linear response in r²SCAN predicts that intermetallic ZrGa₃ [I4/mmm] (spin-orbit: if heavy) has an EPC constant λ of 0.32. linear response in r²SCAN gives intermetallic Tb₃Ag₃Ga₈ [Immm] an EPC constant λ of 0.24. linear response in r²SCAN gives tantalum germanide (TaGe) [P2₁3] an EPC constant λ of 0.33. linear response in r²SCAN gives yttrium zirconium nitride (YZrN₂) [R-3m] (spin-orbit: if heavy) an EPC constant λ of 0.46. linear response in r²SCAN gives bcc Mo an EPC constant λ of 0.43. As measured, Mo (Im-3m) has an electron–phonon coupling constant of 0.41 (by McMillan's formula, inverted McMillan formula from Tc and the Debye temperature). linear response in r²SCAN gives zirconium boride (ZrB) [R-3m] an EPC constant λ of 0.21. linear response in r²SCAN gives calcium ruthenium arsenide (CaRu₂As₂) [I4/mmm] an EPC constant λ of 0.27. linear response in r²SCAN predicts that scandium nitride (Sc₂N) [R-3m] has an EPC constant λ of 0.38.